Simulation summary

Formula & Space group & System & Theory & Remark & Valence band maximum below the vacuum level [eV] & measured \\
\hline
Si$_{2}$P$_{2}$S(010) slab & Cmc2$_{1}$, No. 36 & 12.5 Å film & GGA-PBEsol & - & 5.59 & - \\
Ga$_{5}$As$_{4}$Sb(11$\bar{2}$0) slab & R3m, No. 160 & 8.3 Å film & GGA-PBE & - & 4.85 & - \\
TiSnS$_{4}$ & Cm, No. 8 & 2D form, 1 layer & PBE+D3(BJ) & - & 6.31 & - \\
beta-Sn3N4 & P63/m & (0001) surface, 8.6 Å film & HSEsol & - & 6.52 & Sn3N4 (Fd-3m): ionisation energy = 5.9 eV (film) \\
ordered chalcopyrite ZnSnP$_{2}$(110) slab & - & 4.0 Å film & GGA-PBEsol & - & 5.40 & ZnSnP2 (I-42d): ionisation energy = 5.2 eV \\
rocksalt SnSe(110) slab & Fm$\bar{3}$m, No. 225 & 8.4 Å film & SCAN & - & 4.69 & SnSe (orthorhombic (GeS-type, Pnma)): ionisation energy = 4.92 eV ((100) face, XPS secondary cut-off) \\
As2S3 & P21/c & sheet, 1 layer & HSE06 hybrid DFT & - & 6.39 & - \\
Cu$_{2}$InAlO$_{4}$(010) slab & C2/m, No. 12 & 7.7 Å film & RPBE & - & 4.46 & - \\
HfSiO$_{4}$(010) slab & Cmmm, No. 65 & 9.7 Å film & HSE06@PBE & - & 8.05 & - \\
zincblende AlAs(110) slab & F$\bar{4}$3m, No. 216 & 22.3 Å film & PBEsol+D3 & - & 5.26 & AlAs (F-43m): ionisation energy = 6 eV \\
Sc$_{2}$AlIn$_{3}$N$_{6}$(010) slab & C2/m, No. 12 & 9.5 Å film & r2SCAN meta-GGA & - & 4.09 & - \\
NaCaLaI$_{6}$(11$\bar{2}$0) slab & P312, No. 149 & 7.9 Å film & GGA-PBE & - & 6.35 & - \\
Li$_{2}$O(111) slab & Fm$\bar{3}$m, No. 225 & 8.0 Å film & GGA-PBEsol & - & 3.98 & - \\
stishovite (SiO$_{2}$) & P4$_{2}$/mnm, No. 136 & (100) facet, 4.2 Å film & GGA-PBE & - & 8.89 & SiO2 (amorphous): ionisation energy = 9.4 eV \\
KF & Fm-3m & (110) surface, 11.3 Å film & GGA-PBEsol & - & 5.64 & KF (Fm-3m): ionisation energy = 10.44 eV (photoelectric threshold) \\
Li4C2PN3 & Amm2 & (110) surface, 4.0 Å film & HSE06@PBE & - & 5.49 & - \\
SrZnPF & - & (100) slab, about 8 Å thick, with Mg for the outermost Zn & optB88-vdW & - & 3.73 & - \\
Ga$_{2}$O$_{3}$ & - & (100) slab, about 12 Å thick, with In for the outermost Ga & HSE06+D3(BJ) & - & 7.73 & - \\
CdHgSSe(11$\bar{2}$0) slab & R3m, No. 160 & 8.6 Å film & GGA-PBE & - & 5.66 & - \\
monoclinic ZrO2 & P21/c & (001) surface, 10.4 Å film & HSE06@PBE & - & 8.25 & - \\
Ga$_{6}$SeS$_{5}$ & - & 2D form & DFT-LDA & doubtful & 5.88 & - \\
WMoS$_{2}$Se$_{2}$ & Cm, No. 8 & 2D form, 2 layers & PBE+D3(BJ) & doubtful & 5.06 & - \\
Bi$_{2}$Sb$_{2}$SeTe$_{2}$S$_{3}$ & - & 2D form & revPBE+D3(BJ) & - & 5.27 & - \\
paraguanajuatite (Bi$_{2}$Se$_{3}$) & - & 2D form, 3 layers & PBE+D3(BJ) & - & 5.50 & - \\